PBEsol predicts that Gd3S2F4 (I4/mmm) (ε_[001] = +3%, uniaxial) has a cell volume per atom of 16.3 Å³/atom.

r2SCAN predicts that MgAlInSnO6 (R3) has a cell volume per atom of 10.9 Å³/atom.

HSE06 predicts that Cr3Si-type V3Ge has a cell volume per atom of 13.1 Å³/atom. When it is measured, the volume is 13.69 Å³/atom (diffraction).

r2SCAN gives Ag3BiSe4 (Pc) a cell volume per atom of 28.1 Å³/atom.

PBEsol predicts that Rh8Ni (I4/mmm) has a cell volume per atom of 13.2 Å³/atom.

MS1 predicts that LaSiO (R-3m) has a cell volume per atom of 20.1 Å³/atom.

N12 predicts that HfNi6Sb (P4/mmm) has a cell volume per atom of 12.4 Å³/atom.

r²SCAN+rVV10 gives GeAs2Te4 (R-3m) ((0001) plane strained biaxially by +1%) a cell volume per atom of 28.0 Å³/atom.

PBEsol gives Ga2AlN2Sb (P3m1) a cell volume per atom of 15.8 Å³/atom.

HSE06+D3 gives elemental sulfur (P3221) (0.5 GPa) a cell volume per atom of 25.1 Å³/atom. In experiments on S (Fddd) at ambient pressure, the volume is 25.52 Å³/atom (diffraction).

PET-OMAD-S+D3(BJ) (machine-learned potential) predicts that Mg2Cd3SeSTe3 (C2221) has a cell volume per atom of 29.4 Å³/atom.

MACE-MPA-0 (machine-learned potential) predicts that BaSbAs (P21/m) (ε_[001] = +0.5%, uniaxial) has a cell volume per atom of 33.4 Å³/atom.

PBEsol predicts that NiVO4 (Imma) ((001) plane strained biaxially by +2.4%) (remark: doubtful) has a cell volume per atom of 9.6 Å³/atom.

PBEsol predicts that V5Rh6Ni (Immm) has a cell volume per atom of 13.0 Å³/atom.

OFR2 gives Zn3Se2Te (P3m1) a cell volume per atom of 24.1 Å³/atom.

optB88-vdW gives CrPt5 (P4/mmm) a cell volume per atom of 15.1 Å³/atom.

r2SCAN gives Sc8AlInBi2N4 (Imm2) ((001) plane strained biaxially by +1%) a cell volume per atom of 17.4 Å³/atom.

r²SCAN+rVV10 predicts that 1T-tantalum(IV) telluride (P-3m1) has a cell volume per atom of 27.4 Å³/atom. When TaTe2 (C2/m) is measured, the volume is 26.32 Å³/atom (diffraction).

PBEsol gives In6AlSb3As4 (R3m) a cell volume per atom of 24.1 Å³/atom.

SCAN predicts that Ta2WAl (P4/mmm) has a cell volume per atom of 16.4 Å³/atom.

r²SCAN+SOC predicts that SrMgPd2Hg (I-4m2) has a cell volume per atom of 22.2 Å³/atom.

rigid-ion Morse (force field) gives cubic perovskite barium metasilicate a cell volume per atom of 11.3 Å³/atom.

BEEF-vdW predicts that Ta2W3Ga (Cmmm) has a cell volume per atom of 16.6 Å³/atom.

r²SCAN+D3(BJ) gives C10H10Cl4N2Pt (C2/m) (at 1 GPa) a cell volume per atom of 10.9 Å³/atom. Experimentally, C10H10Cl4N2Pt (C2/m) at ambient pressure has a volume of 11.74 Å³/atom (173 K, diffraction).